DFT results

Within DFT-r2SCAN, Sb3O4Br (P4/mmm) is found to have a density of 6.367 g/cm³, a mean distance to the nearest neighbour of 2.350 Å, a lattice constant a of 3.812 Å, a lattice constant c of 9.140 Å and a mean distance from the Sb site to its first shell of neighbours of 2.285 Å.

Within PET-OMAD-S+D3(BJ) (machine-learned potential), TiSn2S3Se3 (P3m1) is found to have a lowest optical phonon at the zone centre (negative if imaginary) of 28.77 cm⁻¹.

MnTl12 (Im-3) was studied in DFT-HSE06, where its computed band gap equals 0.0 eV.

ordered Ga0.25Al0.75N (R-3m) was studied in DFT-HSE06, where its computed band gap equals 4.6 eV. When Ga0.25Al0.75N (alloy, wurtzite, P63mc) is measured, the band gap is 5.25 eV (film, 300 K, deep-UV photoluminescence).

Mg3CdSSeTe2 (Cm) was studied in DFT-r2SCAN, where its static dielectric constant equals 8.

CdMg2SeTe2 (C222) was studied in vdW-DF (remark: doubtful: the cell is unstable against strain in DFT), where its shear modulus (Hill average) equals 16.72 GPa, its Young's modulus (Hill average) equals 43.80 GPa, its Poisson's ratio (Hill average) equals 0.309, its longitudinal speed of sound in a polycrystal equals 3.676 km/s, its transverse speed of sound in a polycrystal equals 1.931 km/s and its elastic Debye temperature equals 205.6 K.

ordered Cd0.25Mg0.75O (P-4m2) was studied in DFT-r2SCAN, where its density equals 4.024 g/cm³, its mean distance to the nearest neighbour equals 2.004 Å, its lattice constant a equals 3.301 Å, its lattice constant c equals 9.442 Å and its mean distance from the Mg site to its 4 nearest neighbours equals 1.981 Å.

Within DFT-HSE06, InAl4P3As2 (R3m) (at 4.5 GPa) is found to have a computed band gap of 1.7 eV.

Rh2As (Fm-3m) was studied in DFT-r2SCAN, where its volume equals 15 Å³ per atom.

Within r2SCAN+SOC, BaNi2P2 (I4/mmm) (P = 4.5 GPa) is found to have a density of states within about 0.2 eV of the Fermi level of 0.670 states/eV per atom.

Within DFT-PBEsol, La4N2S3 (C2/c) (ε_[010] = +3%, uniaxial) is found to have a static dielectric constant of 21.

ScGaAlN3 (P-3m1) was studied in DFT-PBEsol, where its mean electron effective mass equals 0.37 electron masses.